First-principles data

| Crystal | Symmetry | System | Theory | Cell volume per atom [Å³/atom] | measured |
|---|---|---|---|---|---|
| Zr$_{3}$GeAs | Cmcm | - | DFT-r2SCAN | 21.2 | - |
| Ge$_{3}$Si | C2/m | +1% axial strain in the [100] direction | DFT-PBEsol | 22.3 | - |
| Nb$_{2}$AlC MAX phase | - | - | DFT-PBEsol | 14.3 | - |
| Nb$_{2}$V$_{3}$Mo | R$\bar{3}$m | -3% (0001) biaxial strain | mBEEF | 14.9 | - |
| Bi2YInO6 | Pc | - | DFT-r2SCAN | 14.8 | - |
| C$_{5}$H$_{7}$I$_{2}$N$_{5}$ | Pnma | - | rVV10 | 13.3 | - |
| La2PtCuAl4 | Amm2 | - | DFT-HSE06 | 20.9 | - |
| YPt$_{2}$Sn | P6$_{3}$/mmc | -1.5% axial strain in the [1$\bar{1}$00] direction | PET-OMAD-S (machine-learned potential) | 19.6 | - |
| BaAgCu$_{2}$ | R$\bar{3}$m | - | MS-PBEl | 23.6 | - |
| MnFeNi$_{6}$ | P4/mmm | - | DFT-PBEsol | 10.7 | - |
| Pd$_{2}$AuCuSn$_{4}$ | P$\bar{3}$1m | - | DFT-PBEsol | 20.0 | - |
| Zr$_{4}$PtIn$_{2}$Ga | I4/mmm | - | DFT-PBEsol | 19.6 | - |
| KGa$_{6}$ | Pm$\bar{3}$m | - | PET-OMAD-S (machine-learned potential) | 30.5 | - |
| In3AlP2Sb2 | P3m1 | -1% biaxial strain in the (10-10) plane | LAK | 29.8 | - |
| Bi | Pnma | at 2 GPa | optPBE-vdW | 33.4 | Bi (R-3m) at ambient pressure: volume = 35.07 Å³/atom (78 K, diffraction) |
| Ru$_{3}$CoAl$_{4}$ | I4/mmm | - | DFT-r2SCAN | 12.8 | - |